Simulation summary

[r²SCAN] YPuO4 in P4/mmm, no. 123 (remark: the magnetic order is undecided): maximum atomic magnetic moment μ_max = 2.92 μ_B, saturation magnetic polarisation Js = 0.47 T, energy gain of the FM state over the most stable alternative spin configuration = 0.0 meV per magnetic atom
[r²SCAN] MnPtSb in F-43m, no. 216: maximum atomic magnetic moment μ_max = 4.12 μ_B, saturation magnetic polarisation Js = 0.81 T, magnitude of the spin polarisation P at the Fermi energy = 43 %, energy gain of the FM state over the most stable alternative spin configuration = 125 meV per magnetic atom; vs experimental value: ordered moment 4.02 μB (half-Heusler, for Mn, spin moment only, XMCD sum rules), saturation magnetisation 0.691 T (bulk value, approximate)
[r²SCAN] Ce2O3 in P-3m1: maximum atomic magnetic moment μ_max = 0.90 μ_B, saturation magnetic polarisation Js = 0.00 T, energy gain of the FM state over the most stable alternative spin configuration = -3 meV per magnetic atom
[r²SCAN] PdPtF6 in R-3, no. 148: maximum atomic magnetic moment μ_max = 1.39 μ_B, saturation magnetic polarisation Js = 0.22 T, energy gain of the FM state over the most stable alternative spin configuration = 5 meV per magnetic atom; vs experimental value: saturation moment per atom 0.212 μB (LiSbF6 type, 4.2 K, magnetization vs 1/H)
[r²SCAN] Ba2AgGe in Amm2 (remark: the magnetic order is undecided): maximum atomic magnetic moment μ_max = 0.07 μ_B, saturation magnetic polarisation Js = 0.05 T, magnitude of the spin polarisation P at the Fermi energy = 11 %, energy gain of the FM state over the most stable alternative spin configuration = 2 meV per magnetic atom
[r²SCAN] Co5Ni26Si12 in P321, no. 150 (remark: the magnetic order is undecided): maximum atomic magnetic moment μ_max = 1.49 μ_B, saturation magnetic polarisation Js = 0.20 T, magnitude of the spin polarisation P at the Fermi energy = 8 %
[r²SCAN+rVV10] GdSbO2Br2 in P4mm, no. 99: maximum atomic magnetic moment μ_max = 6.86 μ_B, saturation magnetic polarisation Js = 0.00 T, energy gain of the FM state over the most stable alternative spin configuration = -2 meV per magnetic atom
[r²SCAN] FeSn2 (iron distannide) in I4/mcm, no. 140: maximum atomic magnetic moment μ_max = 2.50 μ_B, saturation magnetic polarisation Js = 0.00 T, magnitude of the spin polarisation P at the Fermi energy = 0.0 %, energy gain of the FM state over the most stable alternative spin configuration = -63 meV per magnetic atom; vs experimental value: ordered moment 1.7 μB (for Fe, at 5 K)
[GGA-PBE] HfFeSb in F-43m: maximum atomic magnetic moment μ_max = 1.10 μ_B, saturation magnetic polarisation Js = 0.20 T, magnitude of the spin polarisation P at the Fermi energy = 98 %, energy gain of the FM state over the most stable alternative spin configuration = 34 meV per magnetic atom
[r²SCAN+U+rVV10] FeGaO2Cl2 in P2_1, no. 4: maximum atomic magnetic moment μ_max = 3.76 μ_B, saturation magnetic polarisation Js = 0.00 T, energy gain of the FM state over the most stable alternative spin configuration = -94 meV per magnetic atom
[r²SCAN] Fe3AsP2 in P2_1/c, no. 14: maximum atomic magnetic moment μ_max = 1.49 μ_B, saturation magnetic polarisation Js = 0.00 T, magnitude of the spin polarisation P at the Fermi energy = 0.0 %
[GGA-PBE] ThV2Ge2C in P4/mmm, no. 123: maximum atomic magnetic moment μ_max = 0.28 μ_B, saturation magnetic polarisation Js = 0.00 T, magnitude of the spin polarisation P at the Fermi energy = 0.0 %, energy gain of the FM state over the most stable alternative spin configuration = -2 meV per magnetic atom
[r²SCAN] CaNdNi2 in P3m1, no. 156 (remark: 4f moments left out): maximum atomic magnetic moment μ_max = 0.41 μ_B, saturation magnetic polarisation Js = 0.00 T, magnitude of the spin polarisation P at the Fermi energy = 0.0 %, energy gain of the FM state over the most stable alternative spin configuration = -7 meV per magnetic atom
[r²SCAN] Tc4NiC2 in C2/m (remark: the magnetic order is undecided): maximum atomic magnetic moment μ_max = 0.50 μ_B, saturation magnetic polarisation Js = 0.00 T, magnitude of the spin polarisation P at the Fermi energy = 0.0 %, energy gain of the FM state over the most stable alternative spin configuration = -3 meV per magnetic atom
[r²SCAN] Fe2Co3Al5 in R-3m (remark: the magnetic order is undecided): maximum atomic magnetic moment μ_max = 0.64 μ_B, saturation magnetic polarisation Js = 0.04 T, magnitude of the spin polarisation P at the Fermi energy = 31 %
[r²SCAN] Zr4FeAl3 in P1, no. 1: maximum atomic magnetic moment μ_max = 2.68 μ_B, saturation magnetic polarisation Js = 0.00 T, magnitude of the spin polarisation P at the Fermi energy = 0.0 %, energy gain of the FM state over the most stable alternative spin configuration = -37 meV per magnetic atom
[r²SCAN] Hf3Mn3BAs2 in P-62m, no. 189: maximum atomic magnetic moment μ_max = 3.10 μ_B, saturation magnetic polarisation Js = 0.70 T, magnitude of the spin polarisation P at the Fermi energy = 24 %, energy gain of the FM state over the most stable alternative spin configuration = 29.7 meV per magnetic atom
[r²SCAN+rVV10] CeRhSb in P63/mmc: maximum atomic magnetic moment μ_max = 0.82 μ_B, saturation magnetic polarisation Js = 0.00 T, magnitude of the spin polarisation P at the Fermi energy = 0.0 %, energy gain of the FM state over the most stable alternative spin configuration = -11 meV per magnetic atom
[r²SCAN] Gd5Ru2P5 in I4/mmm, no. 139 (remark: the magnetic order is undecided): maximum atomic magnetic moment μ_max = 7.08 μ_B, saturation magnetic polarisation Js = 1.62 T, magnitude of the spin polarisation P at the Fermi energy = 62 %, energy gain of the FM state over the most stable alternative spin configuration = 2 meV per magnetic atom
[r²SCAN] Gd5Ni2 in C2/c, no. 15: maximum atomic magnetic moment μ_max = 7.25 μ_B, saturation magnetic polarisation Js = 2.49 T, magnitude of the spin polarisation P at the Fermi energy = 13 %, energy gain of the FM state over the most stable alternative spin configuration = 6 meV per magnetic atom
[r²SCAN+rVV10] NbFeAs in Pnma, no. 62: maximum atomic magnetic moment μ_max = 1.98 μ_B, saturation magnetic polarisation Js = 0.00 T, magnitude of the spin polarisation P at the Fermi energy = 0.0 %, energy gain of the FM state over the most stable alternative spin configuration = -65 meV per magnetic atom
[r²SCAN] DyNi2B2 in I4/mmm, no. 139 (remark: 4f moments left out; the magnetic order is undecided): maximum atomic magnetic moment μ_max = 0.26 μ_B, saturation magnetic polarisation Js = 0.13 T, magnitude of the spin polarisation P at the Fermi energy = 14 %, energy gain of the FM state over the most stable alternative spin configuration = 1 meV per magnetic atom
[r²SCAN] Y3Ni8 in P-4m2, no. 115 (remark: the magnetic order is undecided): maximum atomic magnetic moment μ_max = 0.23 μ_B, saturation magnetic polarisation Js = 0.08 T, magnitude of the spin polarisation P at the Fermi energy = 28 %, energy gain of the FM state over the most stable alternative spin configuration = 1 meV per magnetic atom
[r²SCAN] Cs6Gd4O9 in P-3, no. 147: maximum atomic magnetic moment μ_max = 6.86 μ_B, saturation magnetic polarisation Js = 0.00 T, energy gain of the FM state over the most stable alternative spin configuration = -4 meV per magnetic atom